Simulation summary

spinel MnO$_2$, Mn-site Sb (SbMn), 1/8 substitution
functional: r²SCAN+rVV10
remark: not the ground state
calculated largest gap near E$_F$: 1.486 eV
calculated energy gap between occupied and unoccupied states: 0.000 eV
experimental value: undoped MnO2 (P42/mnm): band gap = 0.26 eV (powder)

HfZrSn2S8 (I-4m2), neutral Hf interstitial, 24-atom cell
functional: DFT-HSE06
calculated largest gap near E$_F$: 0.514 eV
calculated energy gap between occupied and unoccupied states: 0.514 eV

Ti$_2$Mo$_2$CN$_3$ (P3m1), Ti-site Sn (SnTi) (next to 3 C and 3 N), 1/8 substitution
functional: HISS
remark: doubtful: the cells may differ in a second way, such as a distortion that only some of them made, so their differences needn't come from the stated change
M$_{tot}$ per cell: 4.003 Bohr magnetons

In5AlN4P2 (P3m1)
functional: DFT-PBEsol
bulk modulus B: 104 GPa

Ni$_3$Ge$_4$ (C2/m)
functional: DFT (LDA)
DOS near E$_F$ (about ±0.4 eV): 0.388 states/eV per atom

CdZn$_3$SnO$_6$ (R3m), neutral Cd-on-Zn antisite (CdZn) (site 3 of 3), pure-element reservoirs, 33-atom supercell
functional: r²SCAN+D3(BJ)
energy of formation: 0.43 eV

Y2PtPd5 (Pbam), neutral Pt-on-Y antisite, 32-atom cell, from the pure elements
functional: DFT-r2SCAN
remark: doubtful: it includes the strain energy of another functional's geometry
energy of formation: 3.57 eV

Nb$_2$Pd (Fmmm), (1 0 0) surface, slab thickness = 5.4 Å
functional: DFT-PBEsol
DOS near E$_F$ (about ±0.2 eV): 0.886 states/eV per atom